Computed values

| Crystal | Symmetry | System | Functional | Volume [Å³ per atom] | expt. |
|---|---|---|---|---|---|
| ZnCuMnP2 | P3m1, trigonal | - | r2SCAN+rVV10 | 15.3 | - |
| TmTe | I41md | - | r2SCAN | 28.0 | TmTe (Fm-3m): volume 31.95 Å³/atom (diffraction) |
| B20 cobalt monosilicide | P2_13, cubic | - | r2SCAN | 10.5 | - |
| Cu5Se3 | Pmmn, orthorhombic | - | HSE06+D3 | 16.3 | - |
| PtSnO6C | Pmn2_1, orthorhombic | - | r2SCAN+rVV10 | 12.0 | - |
| LaRe2As5 | P-1 | no spin | r2SCAN+rVV10 | 20.1 | - |
| V5B6 | Cmmm, orthorhombic | - | r2SCAN | 8.6 | - |
| WAl2O6 | P4_2/mnm, tetragonal | treated as non-magnetic | r2SCAN | 9.6 | - |
| TiBa4As4 | P-43n, cubic | - | r2SCAN | 34.4 | volume 33.94 Å³/atom (diffraction) |
| Ir2SrO5 | Pmma, orthorhombic | - | r2SCAN | 11.7 | - |
| CrCuSrF6 | P2_12_12_1, orthorhombic | - | r2SCAN+U | 13.6 | - |
| Ge2SiP4 | I-42m, tetragonal | - | r2SCAN+rVV10 | 19.9 | - |